SevenNet-0 (machine-learned potential) run on FeNiS2Tl (I-4m2) (remark: not the ground state) finished: stiffness matrix element C44 = 4.89 GPa
r²SCAN+rVV10 run on ordered WSe1.5S0.5 (Cm) (remark: doubtful: it includes the strain energy of another functional's geometry) finished: mixing energy relative to WS2 and WSe2 in the R3m structure = 3.124 meV per atom
MACE-MPA-0 (machine-learned potential) run on La4HfZr2O12 (R-3) finished: stiffness matrix element C44 = 72.91 GPa, Γ-point frequency of the computational cell's topmost phonon branch = 709.5 1/cm, mixing energy relative to La4Zr3O12 and La4Hf3O12 in the R-3 structure = -1.432 meV per atom, polycrystalline Poisson's ratio ν (Hill average) = 0.289, isotropic aggregate VP = 5.759 km s⁻¹, S-wave velocity of the polycrystalline material = 3.137 km s⁻¹
DFT (LDA) run on ordered W0.5Mo0.5Se1.75Te0.25 (Pm), Te(Se)[0] defect (site 6 of 7), supercell size: 24 atoms finished: calculated widest DOS gap near the Fermi level EF = 0.662 eV, calculated energy gap between occupied and unoccupied states = 0.662 eV
PET-OMat-S+D3(BJ) (machine-learned potential) run on S7SeSn3Ti (Cm) finished: lowest zone-centre optic mode frequency (negative when imaginary) = 58.56 1/cm
r²SCAN+rVV10 run on HfS4V (P2/c), sheet, layer number N = 1 finished: density of states within about 0.2 eV of the Fermi energy = 0.326 states/eV per atom, electron spin polarization in an energy window around EF = 95.52 %, maximum local spin moment = 1.197 Bohr magnetons
PET-OMat-S (machine-learned potential) run on gallium(III) phosphide (GaP) (I-4m2), As(P) defect, biaxial ε∥ = +2.4% on (001), doping level 1/16 finished: substitutional energy = 0.17 eV
RPBE run on zinc-blende ZnO, Y(Zn) defect, on 1 of 16 sublattice sites (remark: doubtful: it includes the strain energy of another functional's geometry) finished: substitutional energy = -3.70 eV
HSE06@PBE run on cubic perovskite yttrium monoaluminate finished: calculated bandgap = 4.67 eV
DFT-PBEsol run on CaMg2Sb2 (P-3m1) finished: cell volume per atom = 27.9 A^3/atom; vs observed: volume 28.51 Å³/atom (diffraction)
revPBE run on PtSiTi (110) (F-43m), 6.3 Å thick film (remark: doubtful: it includes the strain energy of another functional's geometry) finished: γ_surf = 1.95 J/m2
DFT-PBE run on In6AlAs7 (I-4m2), neutral As interstitial, 28-atom cell, from the pure elements (remark: doubtful: it includes the strain energy of another functional's geometry) finished: formation energy E_f = 2.95 eV